Simulation summary

Compound & Space group & System & measured & Theory & Volume [Å^3/atom] \\
\hline
Mo$_2$Se$_6$Ti & #156 & - & - & LDA & 19.7 \\
Ge$_3$O$_8$Pb & #148 & - & - & HISS+SOC & 9.2 \\
Ir$_2$Pd$_3$ & #12 & - & - & PET-MAD-S 1.6 (machine-learned potential) & 14.6 \\
CuGeP2 & I-42d & -1% biaxial strain in the (001) plane & - & r²SCAN & 18.4 \\
LaMg$_4$Y & #216 & - & - & GGA-PBEsol & 26.3 \\
Cl$_2$O$_2$Pb$_2$Zn & #12 & - & - & r2SCAN+rVV10 & 19.7 \\
Pd$_5$Sn & #12 & - & - & AM05 & 15.2 \\
ZrSnSSe3 & P3m1 & - & - & vdW-DF & 28.1 \\
Ag$_3$Au$_2$In & #187 & - & - & HSE & 18.6 \\
GaNiP & #216 & - & - & r2SCAN-L & 14.2 \\
Ag$_2$F$_6$KRh & #148 & - & - & LDA & 14.1 \\
PbSnS2 & R3m & - & - & LDA & 24.5 \\
Mo$_3$S$_2$SeTe$_3$ & #8 & at 6 GPa & - & r2SCAN+D3(BJ) & 19.9 \\
La$_2$O$_5$Pd$_2$ & #84 & - & volume = 14.05 Å³/atom (diffraction) & r²SCAN & 14.1 \\
HfSTe & P63mc & - & - & LDA & 24.5 \\
Mg$_2$Pt$_3$Ta & #123 & - & - & r2SCAN+SOC & 15.7 \\
Cl$_6$Li$_2$Zr & #148 & - & - & optB88-vdW & 22.3 \\
zinc-blende BP & #216 & -1.2% (111) biaxial strain & unstrained BP (F-43m): volume = 11.68 Å³/atom (diffraction) & PET-MAD-S 1.6 (machine-learned potential) & 11.5 \\
Ca$_6$S$_3$SeTe$_2$ & #5 & - & - & GGA-PBEsol & 25.7 \\
AlCu$_2$Ti & #129 & - & AlCu2Ti (Fm-3m): volume = 13.66 Å³/atom (diffraction) & optPBE-vdW & 14.1 \\
GaInLi$_2$Se$_4$ & #121 & - & - & GGA-PBEsol & 24.1 \\
Cd$_2$S$_2$Te$_3$Zn$_3$ & #160 & at 0.5 GPa & - & Stillinger-Weber (force field) & 26.5 \\
AlAs$_2$In$_2$Sb & #8 & - & - & r2SCAN+D3(BJ) & 28.1 \\
Al$_2$AuNi & #156 & - & - & HSE & 14.9 \\